Simulation summary

Measurements on unstrained GaP (zinc blende, F-43m) find a highest zone-centre phonon of 367 cm⁻¹ (Raman spectroscopy). GaP in F-43m (on the lattice of InP) was studied in SevenNet-0 (machine-learned potential) (remark: without LO-TO splitting), where its highest zone-center phonon equals 248 cm⁻¹.
Experiment gives Bi2S1.5Te1.5 (alloy, R-3m) a band gap of 0.2 eV (ARPES at 10-80 K). Within PBE0, rhombohedral ordered Bi2S1.5Te1.5 in No. 160 is found to have a calculated smallest direct gap of 1.160 eV.
monoclinic ordered Sn0.25Si0.75O2 in No. 5 ([001] axis strained uniaxially by +1%) was studied in rigid-ion Morse (force field), where its volume equals 15.0 Å³ per atom.
Within PBEsol0, tetragonal LaScAl2O6 in No. 121 is found to have a calculated smallest direct gap of 5.412 eV.
Ti8Al4CN3 in P-3m1 (+2% biaxial strain in the (0001) plane) was studied in r²SCAN, where its volume equals 13.7 Å³ per atom.
Within PW91, Cd2SSe in C2/m is found to have a volume of 22.0 Å³ per atom.
perovskite-type Mn4C was studied in PET-OMat-S (machine-learned potential), where its lowest optical phonon at the zone centre (negative if imaginary) equals 121.9 cm⁻¹.
Within PBE, monoclinic NiRu3Al3 in No. 8 is found to have a formation energy of -0.43 eV per atom.
Within revPBE, tetragonal Ti2NiSi in No. 119 (remark: doubtful: it includes the strain energy of another functional's geometry) is found to have a formation energy of -0.45 eV per atom.
Within LDA, monoclinic GeCO4 in No. 5 is found to have a calculated band gap of 3.74 eV.
orthorhombic titanium orthosilicate in No. 44 was studied in r²SCAN (remark: doubtful), where its hole mass (harmonic mean over directions) equals 1.752 m_e.
Within PBE, monoclinic InGa2AlO6 in No. 8 (+1.6% biaxial strain in (001), no Poisson relaxation) is found to have an energy relative to the unstrained cell of 4.890 meV/atom and a mean in-plane stress, positive in tension of 4.492 GPa.